Computed values

formula; space group; case; observed; functional; remark; result
S₅Te₃V₄; P3m1; -; -; rVV10; -; volume 21 Å³ per atom
Cl₂Pb₂Te; P3̄m1; -; -; LDA; -; "elastic constant C13 46.77 GPa; elastic constant C33 57.26 GPa; elastic constant C44 29.57 GPa; Poisson's ratio (Hill average) 0.364; longitudinal speed of sound in a polycrystal 3.202 km/s; transverse speed of sound in a polycrystal 1.480 km/s"
gamma-tellurium dioxide; P2₁2₁2₁; -; TeO2 (P41212): highest zone-centre phonon = 786 cm⁻¹ (at 85 K, by Raman scattering, on a single crystal); N12; without LO-TO splitting; highest zone-center phonon 805 cm⁻¹
La3GaC; Pm-3m; -; -; PBEsol+SOC; -; density of states within about 0.2 eV of the Fermi level 0.772 states/eV per atom
AlHgIS; P3m1; -; -; r²SCAN; doubtful: it includes the strain energy of another functional's geometry; formation energy -0.7 eV per atom
HfMoNiSi₂; I4̄m2; lattice fixed to that of HfCoNiSi₂; -; PBEsol; -; lowest optical phonon at the zone centre (negative if imaginary) 133.7 cm⁻¹
strontium hexafluoroplumbate; R3̄m; -; SrPbF6 (P42/mmc): volume = 15.20 Å³/atom (diffraction); HSE06; -; volume 15 Å³ per atom
AuGaTi; F4̄3m; -; -; HSE06; without LO-TO splitting; highest zone-center phonon 233 cm⁻¹
SiSe; P-1; -; -; HSEsol; doubtful; theoretical band gap 0.3 eV
CoMn₃Ni₄; P4/mmm; uniaxial [110] strain of +0.8%; -; MEAM (force field); not the ground state; volume 12 Å³ per atom
BaAg2P4; Fddd; -; -; PBEsol; -; "lattice constant a 6.729 Å; lattice constant b 8.280 Å; lattice constant c 21.81 Å; density 5.215 g/cm³; mean distance to the nearest neighbour 2.424 Å"
Cl₃FK₂V; Immm; -; -; HSE06; not the ground state; "lattice constant a 4.159 Å; lattice constant b 5.002 Å; lattice constant c 16.10 Å; density 2.523 g/cm³; mean distance to the nearest neighbour 2.570 Å"
PtW; Pmma; -; -; PET-OMat-S (machine-learned potential); -; bulk modulus 283 GPa
Ge5Si3; Pm; +3.6% biaxial strain in the (001) plane, other dimensions held; -; PBEsol; without LO-TO splitting; highest zone-center phonon 372 cm⁻¹
Lu₂MgOY; P4/mmm; -; -; SCAN; -; density of states within about 0.2 eV of the Fermi level 0.491 states/eV per atom
GeScSe₃; Cmc2₁; -; -; r²SCAN+rVV10; -; lowest optical phonon at the zone centre (negative if imaginary) 20.01 cm⁻¹
Cu₆TaTe₈V; P4̄m2; -; -; PBEsol; -; volume 25 Å³ per atom
As₂Mg₃PRbZn; Pmm2; -; -; PBEsol; doubtful; hole mass (harmonic mean over directions) 0.539 m_e
Ge₃Si₃Sn₂; Pm; -; -; LAK; doubtful; electron effective mass 0.24 electron masses
Rb2MnI5Br; I4mm; -; -; MS-PBEl; -; volume 44 Å³ per atom
AuNbTi₂; P4/mmm; -; -; HSE06; -; volume 17 Å³ per atom
Cd₂Pd; P3̄m1; -; -; SevenNet-0 (machine-learned potential); -; "shear modulus (Hill average) 17.03 GPa; Young's modulus (Hill average) 47.81 GPa; elastic constant C11 94.50 GPa; elastic constant C12 67.63 GPa; elastic constant C13 69.32 GPa; elastic constant C33 168.1 GPa"
MnSTe; F4̄3m; -; -; HISS; -; bulk modulus 79 GPa
CaMg; Pm3̄m; -; -; HSE06; -; "density of states within about 0.2 eV of the Fermi level 0.726 states/eV per atom; mean Fermi velocity 7.040 10⁵ m/s"